{"formula": "AlInN₄Sc₂", "sg": "Imma, #74", "case": "under an applied pressure of 3 GPa", "xc": "DFT-PBEsol", "longest N bond length in the first coordination shell [Å]": 2.307, "dilatation ΔV/V [%]": -1.358}
{"formula": "cadmium sulfide (CdS)", "sg": "P6₃/mmc, #194", "case": "+2% [112̄0] uniaxial strain", "xc": "HSE06@PBE", "calculated band gap E_g [eV]": 1.6, "expt.": "unstrained CdS (wurtzite, P63mc): band gap 2.42 eV (at Γ)"}
{"formula": "Al₂RhRu", "sg": "P4/mmm, #123", "xc": "DFT-PBEsol", "average volume per atom [Å³ per atom]": 13}
{"formula": "AlGaN₂", "sg": "P3m1, #156", "case": "+1.5% (112̄0) biaxial strain", "xc": "DFT-PBEsol", "electron effective mass [m_0]": 0.22}
{"formula": "AsInPd₅", "sg": "P4/mmm, #123", "case": "-1.5% (001) biaxial strain", "xc": "DFT-PBEsol", "out-of-plane strain ε_⊥ for the (001) orientation [%]": 1.614}
{"formula": "C₃Ge₃NbSi₅", "sg": "P3m1, #156", "xc": "DFT-PBE", "cell parameter a [Å]": 3.470, "lattice constant c [Å]": 18.47, "calculated density [g cm⁻³]": 4.202, "mean nearest-neighbor separation [Å]": 2.073, "shortest C–neighbor distance in the first coordination shell [Å]": 1.853, "longest C bond length in the first coordination shell [Å]": 2.078}
{"formula": "PbO", "sg": "Cmc21", "case": "on the lattice of SnO", "xc": "HSE06@PBE", "calculated band gap E_g [eV]": 2.4, "expt.": "unstrained PbO (phase not stated): band gap 2.76 eV"}
{"formula": "YScInN3", "sg": "Imm2", "xc": "DFT (LDA)", "average volume per atom [Å³ per atom]": 12}
{"formula": "BiSb₃Se₂Te₄", "sg": "R3m, #160", "case": "+1% (0001) biaxial strain", "xc": "PBE+D3(BJ)", "cell parameter a [Å]": 4.260, "lattice constant c [Å]": 58.00, "calculated density [g cm⁻³]": 6.791, "mean nearest-neighbor separation [Å]": 2.994, "shortest Bi–neighbor distance in the first coordination shell [Å]": 3.042, "longest Bi bond length in the first coordination shell [Å]": 3.093}
{"formula": "AlN₄Sc₃", "sg": "R3̄m, #166", "xc": "DFT-PBEsol", "average volume per atom [Å³ per atom]": 10}
{"formula": "Cu2CdTiSe4", "sg": "I-42m", "xc": "DFT (r2SCAN)", "remark": "doubtful", "m_h* (harmonic average over directions) [m_0]": 0.710}
{"formula": "Ag₆Cl₈Mg", "sg": "Fm3̄m, #225", "case": "+1.6% equibiaxial strain in (110), other strain components zero", "xc": "DFT-PBEsol", "calculated minimum vertical band gap [eV]": 0.964}
{"formula": "Br₅Cl₅Cs₂Sn₄", "sg": "Cm, #8", "case": "-1.2% [100] uniaxial strain", "xc": "DFT-PBEsol", "calculated minimum vertical band gap [eV]": 2.945}
{"formula": "NbC", "sg": "F-43m", "case": "+0.75% uniaxial strain along [111]", "xc": "DFT-PBEsol", "average volume per atom [Å³ per atom]": 14, "expt.": "unstrained NbC (Fm-3m): volume 11.16 Å³/atom (diffraction)"}
{"formula": "hcp niobium", "xc": "DFT-PBE", "calculated density [g cm⁻³]": 8.285, "mean nearest-neighbor separation [Å]": 2.868, "cell parameter a [Å]": 2.868, "lattice constant c [Å]": 5.229, "minimum distance from Nb to any other atom [Å]": 2.868, "expt.": "Nb (bcc, Im-3m): density 8.6 g/cm³ (293 K)"}
{"formula": "Fe₂LaO₆Sb", "sg": "R32, #155", "xc": "PET-OMat-S (machine-learned potential)", "remark": "without LO-TO splitting", "highest Γ-point phonon frequency [cm^-1]": 647}
{"formula": "Al₂As₂InN", "sg": "I4̄m2, #119", "xc": "DFT (LDA)", "formation enthalpy [eV/atom]": -0.4}
{"formula": "Ba₂LuO₆Sb", "sg": "Fm3̄m, #225", "xc": "DFT (r2SCAN)", "formation enthalpy [eV/atom]": -3.0}
{"formula": "AlCu₂O₄Sc", "sg": "P3̄m1, #164", "xc": "SCAN", "remark": "doubtful", "electron effective mass [m_0]": 0.65}
{"formula": "N₂VZr", "sg": "P6̄m2, #187", "xc": "PW91", "density of electronic states g(E) within roughly 0.2 eV on either side of the Fermi level [states/eV per atom]": 0.657, "mean Fermi speed [10⁵ m/s]": 3.494}
{"formula": "O₁₂PbSb₄Sr", "sg": "P3̄1m, #162", "xc": "DFT-PBEsol", "calculated minimum vertical band gap [eV]": 2.879}
{"formula": "Fe₂O₆PbSn", "sg": "P4/mmm, #123", "xc": "DFT-PBEsol", "average volume per atom [Å³ per atom]": 11}
{"formula": "CN₅Ta₆", "sg": "P2/m, #10", "xc": "DFT-PBE", "density of electronic states g(E) within roughly 0.4 eV on either side of the Fermi level [states/eV per atom]": 0.377}
{"formula": "Cs2NaCl3", "sg": "P-3m1", "xc": "DFT-PBE", "remark": "doubtful", "wavenumber of the lowest-lying optical phonon at the Brillouin zone centre (negative if imaginary) [cm^-1]": 39.91}
{"formula": "Mo₃NbSe₈", "sg": "Pmm2, #25", "case": "-3% [001] uniaxial strain", "xc": "PW91", "density of electronic states g(E) within roughly 0.4 eV on either side of the Fermi level [states/eV per atom]": 0.281}
{"formula": "MnO₆RuV₂", "sg": "R3, #146", "xc": "PET-OMat-S (machine-learned potential)", "single-crystal elastic constant C44 [GPa]": 70.69, "Poisson's ratio (Voigt–Reuss–Hill average)": 0.355, "longitudinal sound velocity v_l (polycrystalline) [km/s]": 6.608, "speed of sound (shear waves, polycrystal) [km/s]": 3.135, "θ_D from elastic constants [K]": 472.8}
{"formula": "PbSnTe₂", "sg": "P4/mmm, #123", "case": "+1.6% [001] uniaxial strain", "xc": "vdW-DF-cx", "calculated minimum vertical band gap [eV]": 0.153}
{"formula": "Cd₂HgS₅Zn₂", "sg": "R3m, #160", "xc": "DFT-PBE", "m_h* (harmonic average over directions) [m_0]": 0.305}
{"formula": "cesium lead chloride (CsPbCl₃)", "sg": "Pm3̄m, #221", "case": "at the lattice parameters of CsHgCl₃", "xc": "PBE+D3", "Poisson's ratio (Voigt–Reuss–Hill average)": 0.365, "expt.": "unstrained CsPbCl3 (cubic perovskite, Pm-3m): Poisson's ratio 0.373 (323 K, Hill average of single-crystal constants, pulse ultrasonic elastic constants)"}
{"formula": "SSeW", "case": "atomically thin sheet, in-plane ε_xx = ε_yy = +1%", "xc": "DFT-PBEsol", "electron affinity (EA) [eV]": 3.8}
{"formula": "Na2MnCl4", "sg": "Pbam", "case": "-3% uniaxial strain along [001]", "xc": "DFT-PBE", "remark": "doubtful", "m_h* (harmonic average over directions) [m_0]": 3.056}
{"formula": "C₂GeSn", "sg": "R3m, #160", "xc": "DFT-PBE", "density of electronic states g(E) within roughly 0.2 eV on either side of the Fermi level [states/eV per atom]": 0.062}